Calculated properties

Calculations on MgBi2TiO6 (R-3) (-1.5% biaxial strain in the (0001) plane) with vdW-DF yield a strain energy of 4.767 meV/atom and an average in-plane stress (tensile positive) of -4.000 GPa.
With DFT (LDA), we obtain for ZrNb2CN2 (Immm) a D(E) averaged from about 0.2 eV below to about 0.2 eV above EF of 0.394 states/eV per atom.
Calculations on HfNbN2 (P-6m2) with SevenNet-l3i5 (machine-learned potential) (remark: without LO-TO splitting) yield a highest phonon wavenumber at q = 0 (without LO–TO splitting) of 716 cm^-1.
Calculations on rock-salt HfC (Fm-3m) (+0.5% biaxial strain in the (001) plane) with DFT-PBEsol yield a ρ of 12.86 g/cc, an avg. NN distance rNN of 2.298 Å, a shortest Hf–neighbor distance in the first coordination shell of 2.298 Å, a longest Hf–neighbour distance in the first coordination sphere of 2.314 Å and a perpendicular strain ε⊥ along the (001) normal of -0.197 %. Measurements on unstrained HfC (cubic, Fm-3m) find a density of 12.76 g/cm³ (theoretical density).
Calculations on LaAgOTe (P3m1) with HSEsol yield a calculated Eg^dir of 0.256 eV.
Calculations on Si3C2Ge (I-4m2) (-4.5% biaxial strain in the (001) plane, other dimensions held) with DFT (LDA) yield a calculated band gap of 0.00 eV.
Calculations on Co3PtSi4 (R3) with DFT (LDA) yield a D(E) averaged from about 0.2 eV below to about 0.2 eV above EF of 0.436 states/eV per atom.
Calculations on PbSnHfTiO6 (F-43m) with DFT-PBE yield a calculated band gap of 2.10 eV.
Calculations on Cr6GaPb (Pm-3) with DFT-PBE yield a ΔEf of 0.31 eV per atom.
Calculations on Ag with DFT-PBEsol yield an average volume per atom of 16.7 Å³/atom. Experimentally, it has a volume of 17.06 Å³/atom (diffraction).
With DFT-r2SCAN, we obtain for Pt an average volume per atom of 15.3 Å³/atom. As measured, it has a volume of 15.08 Å³/atom (diffraction).
Calculations on MoSSe (P63mc) (+1.6% uniaxial strain along [1-100]) with PBE+D3(BJ) yield a lowest zone-center optical phonon frequency (negative if imaginary) of 32.20 cm^-1.